{"compound": "rhombohedral GaInO₆Zn₃", "space_group": "R3m, no. 160", "system": "+3.6% [11̄00] uniaxial strain", "method": "GGA-PBEsol", "electron effective mass m* [m₀]": 0.18, "lab value": "unstrained GaInO6Zn3 (R-3m): electron mass 0.2 m_e (Seebeck coefficient against carrier density)"}
{"compound": "orthorhombic ordered Mg₀.₅Zn₀.₅O", "space_group": "Pmmn, no. 59", "system": "+2.4% [001] uniaxial strain", "method": "rigid-ion Morse (force field)", "strain energy [meV atom⁻¹]": 4.284, "σ (uniaxial, tension positive) [GPa]": 6.047}
{"compound": "monoclinic ordered AlP₀.₂₅As₀.₅Sb₀.₂₅", "space_group": "Pm, no. 6", "system": "biaxially strained by -1.5% in the (010) plane", "method": "PET-OMAD-S (machine-learned potential)", "volume [A^3/atom]": 23.2}
{"compound": "orthorhombic ordered In₀.₅Ga₀.₅Sb₀.₅As₀.₅", "space_group": "I2₁2₁2₁, no. 24", "method": "GGA-PBE", "ΘD (elastic) [K]": 237.9}
{"compound": "orthorhombic Br₃CsPb", "space_group": "Pnma, no. 62", "system": "+2% [100] uniaxial strain", "method": "r²SCAN+rVV10", "hole effective mass (harmonic mean over directions) [m₀]": 1.569, "lab value": "unstrained Br3CsPb (Pnma): hole mass 0.24 m_e (single crystal, angle-resolved photoelectron spectroscopy)"}
{"compound": "body-centered cubic Nb", "method": "LDA", "volume [A^3/atom]": 17.1, "lab value": "volume 17.98 Å³/atom (diffraction)"}
{"compound": "GaAlO3", "space_group": "Cm", "method": "GGA-PBE", "calculated lowest direct bandgap [eV]": 3.375, "lab value": "GaAlO3 (alloy, R-3c): band gap 6.45 eV (film, XPS energy-loss onset)"}
{"compound": "rhombohedral NiPt", "space_group": "R3̄m, no. 166", "system": "+2.4% [0001] uniaxial strain", "method": "GGA-PBE", "net spin moment [μB per atom]": 0.52, "lab value": "unstrained Ni0.5Pt0.5 (alloy, Fm-3m): saturation moment per atom 0.22 μB (average moment per atom)"}
{"compound": "m-B₃Ni₄", "system": "biaxially strained by +3% in the (100) plane", "method": "PET-OMAD-S (machine-learned potential)", "strain energy [meV atom⁻¹]": 14.24, "mean in-plane normal stress in the tension-positive convention [GPa]": 9.005}
{"compound": "rhombohedral C₂TaZr", "space_group": "R3̄m, no. 166", "method": "RPBE", "calculated band gap [eV]": 0.00}
{"compound": "trigonal CGeSiSn", "space_group": "P3m1, no. 156", "method": "LDA", "remark": "doubtful: it includes the strain energy of another functional's geometry", "formation enthalpy [eV per atom]": 0.52}
{"compound": "monoclinic Au₂CoCu", "space_group": "C2/m, no. 12", "system": "biaxially strained by +2% in the (100) plane", "method": "GGA-PBEsol", "density of states within about 0.2 eV of the Fermi energy [states/eV per atom]": 1.049, "mean carrier speed at the Fermi energy [10⁵ m/s]": 2.550, "spin polarisation near the Fermi level [%]": -73.39, "largest atomic spin magnetic moment [μB]": 1.717, "strain energy [meV atom⁻¹]": 8.848, "mean in-plane normal stress in the tension-positive convention [GPa]": 4.702}
{"compound": "monoclinic ordered AlP₀.₃₇₅As₀.₆₂₅", "space_group": "P2, no. 3", "method": "GGA-PBEsol", "calculated lowest direct bandgap [eV]": 1.330}
{"compound": "Ni3Si", "space_group": "Pm-3m", "system": "+3.6% biaxial strain in the (111) plane, other dimensions held", "method": "GFN1-xTB (tight binding)", "strain energy [meV atom⁻¹]": 16.78, "mean in-plane normal stress in the tension-positive convention [GPa]": 4.788}
{"compound": "Ba3ZrTi2O9", "space_group": "Amm2", "system": "+1% biaxial strain in the (001) plane", "method": "PET-OMAD-S (machine-learned potential)", "strain energy [meV atom⁻¹]": 2.713, "mean in-plane normal stress in the tension-positive convention [GPa]": 3.208}
{"compound": "monoclinic CCrNTi", "space_group": "Cm, no. 8", "system": "+2.4% [010] uniaxial strain", "method": "GGA-PBE", "cell length a [Å]": 5.105, "cell length b [Å]": 3.094, "lattice parameter c [Å]": 5.083, "density [g/cm³]": 5.544, "mean distance to the closest neighbouring atom [Å]": 2.071, "shortest C–neighbor distance in the first coordination shell [Å]": 2.044}
{"compound": "Sn2TeSe", "space_group": "Pmc21", "method": "PET-OMAD-S (machine-learned potential)", "remark": "doubtful: it includes the strain energy of another functional's geometry", "formation enthalpy [eV per atom]": -0.31}
{"compound": "tetragonal CuIn₄Pd", "space_group": "I422, no. 97", "method": "MACE-MPA-0 (machine-learned potential)", "volume [A^3/atom]": 20.5}
{"compound": "cubic MgO", "space_group": "F4̄3m, no. 216", "method": "PET-OMat-S (machine-learned potential)", "volume [A^3/atom]": 12.3, "lab value": "MgO (Fm-3m): volume 9.44 Å³/atom (diffraction)"}
{"compound": "orthorhombic As₂In₂ScTa", "space_group": "F222, no. 22", "method": "PW91", "volume [A^3/atom]": 20.0}
{"compound": "orthorhombic AlB₂P₃", "space_group": "Cmcm, no. 63", "method": "LDA", "volume [A^3/atom]": 17.2}
{"compound": "monoclinic ordered GaAs₀.₇₅Sb₀.₂₅", "space_group": "Cm, no. 8", "method": "GGA-PBEsol", "volume [A^3/atom]": 24.1}
{"compound": "vacancy-ordered double perovskite Cl₆Cs₂W", "space_group": "Fm3̄m, no. 225", "method": "GGA-PBEsol", "density [g/cm³]": 4.139, "mean distance to the closest neighbouring atom [Å]": 2.643, "mean bond length between the W site and its 6 nearest neighbours [Å]": 2.366}
{"compound": "rhombohedral InO₃Ti", "space_group": "R3c, no. 161", "method": "r²SCAN+rVV10", "density of states within about 0.2 eV of the Fermi energy [states/eV per atom]": 0.583}
{"compound": "rhombohedral MgO₃Zn₂", "space_group": "R3, no. 146", "system": "biaxially strained by +1.6% in the (0001) plane", "method": "GGA-PBEsol", "volume [A^3/atom]": 12.0}
{"compound": "Ba3SnTi2O9", "space_group": "P4/mmm", "system": "at 8 GPa", "method": "GGA-PBE", "volume [A^3/atom]": 12.9}
{"compound": "tetragonal ordered PtGe₀.₄Si₀.₆", "space_group": "P4/mmm, no. 123", "method": "GGA-PBEsol", "lowest optical-branch frequency at the BZ center (negative for an imaginary mode) [1/cm]": -39.69}
{"compound": "Cd3Mg4S4Se3", "space_group": "R3m", "method": "LDA", "hole effective mass (harmonic mean over directions) [m₀]": 0.435}
{"compound": "InGaNSb", "space_group": "P3m1", "method": "GGA-PBEsol", "lowest optical-branch frequency at the BZ center (negative for an imaginary mode) [1/cm]": 52.10}
{"compound": "YAl3N4", "space_group": "P3m1", "system": "on the lattice of ScAl3N4", "method": "GGA-PBEsol", "mean distance to the closest neighbouring atom [Å]": 1.891, "mean bond length between the Y site and its 4 nearest neighbours [Å]": 2.125}
{"compound": "orthorhombic O₄SiTi", "space_group": "Cmmm, no. 65", "system": "biaxially strained by -1.5% in the (010) plane", "method": "GGA-PBE", "volume [A^3/atom]": 9.1}
{"compound": "monoclinic Ge₂S₂Sc₂Te₃", "space_group": "Cm, no. 8", "method": "r²SCAN", "electron effective mass m* [m₀]": 0.60}